DD-r²SCANH with spin-orbit coupling run on ordered Mg₀.₇₅Cd₀.₂₅Te [No. 215] finished: computed band gap = 3.09 eV [measured: Mg0.75Cd0.25Te (alloy, F-43m): band gap 2.8 eV (film)]
HSEsol run on HgIn4Te3 [P2/c] finished: computed band gap = 0.00 eV